{"formula": "GaTi", "sg": "No. 38", "xc": "r2SCAN meta-GGA", "volume per atom [Å3/atom]": 15.6}
{"formula": "tetragonal calcium chloride", "xc": "B3PW91", "computed smallest valence-to-conduction band gap at the same k-point [eV]": 7.263, "expt.": "CaCl2 (Pnnm): band gap 10.5 eV (single crystal, XPS and quantum yield)"}
{"formula": "MgGeO3 (magnesium metagermanate)", "sg": "No. 12", "xc": "rigid-ion Morse (force field)", "lowest ω_opt(Γ) (< 0 if imaginary) [cm⁻¹]": 112.6}
{"formula": "AlIr2Ti", "sg": "No. 225", "case": "fixed TiCo2Al cell", "xc": "AM05+SOC", "electronic DOS in a window of about ±0.2 eV centered on the Fermi energy [states/eV per atom]": 0.995}
{"formula": "Ga2CuAgSeSTe2", "sg": "No. 1", "xc": "SevenNet-l3i5 (machine-learned potential)", "transverse acoustic velocity v_T in polycrystalline form [km/s]": 1.771, "elastic-constant Debye temperature T_D [K]": 200.1}
{"formula": "AuPtLaMg", "sg": "No. 160", "xc": "r2SCAN meta-GGA", "room-temperature resistivity [μΩ·cm]": 16.6}
{"formula": "WTi3C4", "sg": "I4/mmm", "xc": "GFN1-xTB (tight binding)", "volume per atom [Å3/atom]": 9.4}
{"formula": "Cu3AuCa2", "sg": "No. 8", "xc": "GGA-PBEsol", "room-temperature resistivity [μΩ·cm]": 8.9}
{"formula": "rock-salt YN", "sg": "Fm-3m", "case": "-3% uniaxial strain along [001]", "xc": "r2SCAN meta-GGA", "strain-induced change in total energy [meV atom⁻¹]": 14.06, "axial stress under uniaxial loading (tensile positive) [GPa]": -10.78}
{"formula": "NbRb3SeTe3", "sg": "No. 160", "case": "+2.4% isotropic strain within the (0001) plane", "xc": "PET-MAD-S 1.6 (machine-learned potential)", "strain-induced change in total energy [meV atom⁻¹]": 2.820, "mean in-plane stress σ_∥ (positive = tensile) [GPa]": 0.428}
{"formula": "MgBaS2O8", "sg": "No. 148", "case": "-1.2% isotropic strain within the (10-10) plane", "xc": "HSE06+BSE", "exciton binding energy (lowest direct state) [eV]": 1.132, "E_X (lowest bright state) [eV]": 7.163, "n_BSE(589 nm)": 1.717}
{"formula": "LuPt", "sg": "Cmcm", "xc": "r2SCAN meta-GGA", "electronic DOS in a window of about ±0.2 eV centered on the Fermi energy [states/eV per atom]": 0.600, "mean carrier speed at the Fermi energy [10⁵ m/s]": 5.297, "directionally averaged bare plasma frequency [eV]": 5.212, "direction-averaged ρλ [10⁻¹⁶ Ω m²]": 11.70}
{"formula": "TiS2 (titanium(IV) sulfide)", "sg": "No. 160", "xc": "GFN1-xTB (tight binding)", "remark": "doubtful: it relaxed to a cell whose proportions differ from the given one's by over 8%", "volume per atom [Å3/atom]": 16.9, "expt.": "TiS2 (C2/m): volume 39.12 Å³/atom (diffraction)"}
{"formula": "RuMo", "sg": "No. 51", "xc": "HSE06 hybrid DFT", "volume per atom [Å3/atom]": 14.3}
{"formula": "KIrF6 (potassium hexafluoroiridate(V))", "sg": "No. 166", "xc": "SevenNet-0 (machine-learned potential)", "modulus of rigidity (Hill average) [GPa]": 3.41, "modulus of elasticity (Hill average) [GPa]": 9.58, "single-crystal elastic constant C11 [GPa]": 19.33, "single-crystal elastic constant C12 [GPa]": 16.21, "single-crystal elastic constant C13 [GPa]": 10.80, "single-crystal elastic constant C33 [GPa]": 36.37}
{"formula": "BaBiSe3", "sg": "Imma", "xc": "r2SCAN meta-GGA", "lowest ω_opt(Γ) (< 0 if imaginary) [cm⁻¹]": -62.95}
{"formula": "KAg2Sb", "sg": "Fm-3m", "xc": "AM05", "single-crystal elastic constant C44 [GPa]": 10.09, "Poisson's ratio ν_H in the Hill approximation": 0.399, "polycrystalline longitudinal sound velocity [km/s]": 2.913, "transverse acoustic velocity v_T in polycrystalline form [km/s]": 1.192, "elastic-constant Debye temperature T_D [K]": 141.7}
{"formula": "MgRb2SiS4", "sg": "No. 121", "xc": "HSE06 hybrid DFT", "remark": "without LO-TO splitting", "highest optical phonon frequency at Γ [cm⁻¹]": 521}
{"formula": "In4SbAs5", "sg": "No. 44", "xc": "HSE06 hybrid DFT", "computed smallest valence-to-conduction band gap at the same k-point [eV]": 0.660}
{"formula": "ZnAuNiSr", "sg": "No. 160", "xc": "GGA-PBEsol", "E_f [eV per atom]": -0.34}
{"formula": "AlMgLiO3", "sg": "No. 44", "xc": "rSCAN", "computed energy band gap [eV]": 6.12}
{"formula": "AlScN2", "sg": "No. 10", "xc": "HSE06 hybrid DFT", "computed energy band gap [eV]": 1.91}
{"formula": "In3NPSb", "sg": "No. 156", "xc": "PET-MAD-S 1.6 (machine-learned potential)", "modulus of rigidity (Hill average) [GPa]": 22.34, "modulus of elasticity (Hill average) [GPa]": 59.95, "single-crystal elastic constant C11 [GPa]": 88.26, "single-crystal elastic constant C12 [GPa]": 47.08, "single-crystal elastic constant C13 [GPa]": 43.55, "single-crystal elastic constant C33 [GPa]": 129.5}
{"formula": "In2O3 (indium sesquioxide)", "sg": "No. 194", "xc": "DFT-LDA", "E_f [eV per atom]": -1.79, "expt.": "In2O3 (Ia-3): formation enthalpy -927.4 kJ/mol, or -1.922 eV/atom (298 K)"}